At the r²SCAN level, HfWN2 (P-6) shows a DOS near E_F (about ±0.4 eV) of 0.145 states/eV per atom.
At the GGA-PBEsol level, RbFe2Bi2 (I4/mmm) (magnetic ordering: ferromagnetic) shows a heat of formation of 0.11 eV per atom.
At the MACE-MPA-0 (machine-learned potential) level, Li5VP2O9 (I4/mcm) (+1% biaxial strain parallel to (100)) shows a strain energy of 0.962 meV per atom and a mean biaxial stress (tension positive) of 1.475 GPa.
At the SevenNet-0 (machine-learned potential) level, ZrGeSi2O8 (C2) shows a volume of 18.5 A^3/atom.
At the PET-OMat-S (machine-learned potential) level, Hf3TiNb2N6 (C2/m) (-1.5% uniaxial strain along [001]) shows a strain energy of 2.132 meV per atom and a uniaxial stress (tension positive) of -4.244 GPa.
According to GGA-PBE, MgAl2CGe (P3m1) has a volume of 15.7 A^3/atom.
According to GGA-PBEsol, Cd4MnSe5 (R3m) (at 1 GPa) has a net magnetic moment μ of 0.50 μB per atom.
At the PBE+D3(BJ) level, Ga5Al3Se8 (P3m1) shows an electron effective mass of 0.50 m_e.
According to GGA-PBEsol, HfWO5 (I4mm) has a volume of 19.2 A^3/atom.
At the revTPSS level, Zn4Te3Se (Pm-3m) (remark: doubtful: it includes the strain energy of another functional's geometry) shows a heat of formation of -0.19 eV per atom.
According to PET-MAD-S 1.6 (machine-learned potential), SnSi2CGe2 (Cm) (+1.2% biaxial strain parallel to (001)) has a strain energy of 2.917 meV per atom and a mean biaxial stress (tension positive) of 1.972 GPa.
At the SevenNet-l3i5 (machine-learned potential) level, Zr3VN4 (Pm-3m) (+0.5% biaxial strain in the (001) plane) shows a volume of 11.8 A^3/atom.
According to SevenNet-0+D3(BJ) (machine-learned potential), LiAgAu2Br8 (P-1) has a Voigt–Reuss–Hill shear modulus of 5.34 GPa and an isotropic Young's modulus in the Voigt–Reuss–Hill (VRH) scheme of 14.62 GPa.
At the GGA-PBEsol level, In3Ga2AlAsN5 (P3m1) (under an applied pressure of 8 GPa) shows a volume of 14.2 A^3/atom.
At the revPBE+D3 level, trigonal Se (P3221) (-1.5% uniaxial strain along [11-20]) shows a calculated energy band gap of 0.49 eV. Measurements on unstrained Se (grey (trigonal), P3121) find a band gap of 1.8 eV.
According to LDA, MgCdZnO3 (Cm) (under an applied pressure of 8 GPa) has a hole effective mass (harmonic mean over directions) of 0.506 m_e.
According to GGA-PBE, 2H-SiC (P63mc) (-1.5% biaxial strain in the (0001) plane) has a volume of 10.3 A^3/atom. In the lab, unstrained SiC (P63mc) shows a volume of 10.34 Å³/atom (diffraction).
According to GGA-PBEsol, YScInN3 (I4mm) (+1% biaxial strain parallel to (100)) has a hole effective mass (harmonic mean over directions) of 0.375 m_e, a strain energy of 2.923 meV per atom and a mean biaxial stress (tension positive) of 3.588 GPa.
According to PET-MAD-S 1.6 (machine-learned potential), A15 V3Si (Pm-3n) (+0.5% biaxial strain in the (111) plane) has a frequency of the lowest Γ-point optical mode (negative values denote imaginary frequencies) of 170.9 cm-1.
According to r2SCAN+D3(BJ), KAg2PS4 (I-42m) (under an applied pressure of 4 GPa) has a calculated E_g^dir of 1.463 eV.
At the r2SCAN+D3(BJ) level, beta-P4S5 (-0.75% [001] uniaxial strain) (remark: doubtful) shows an electron effective mass of 0.89 m_e.
At the GGA-PBEsol level, BiNiO3 (R3c) (-0.5% biaxial strain parallel to (0001)) shows a volume of 11.1 A^3/atom.
According to GGA-PBE, ZrCo6Ge6 (P6/mmm) (+3% biaxial strain parallel to (0001)) has a DOS near E_F (about ±0.4 eV) of 0.787 states/eV per atom, a strain energy of 20.98 meV per atom and a mean biaxial stress (tension positive) of 7.995 GPa.
According to GGA-PBEsol, ZnO (remark: doubtful) has a low-frequency dielectric constant of 10.6. In experiments on it, the static permittivity is 8.75.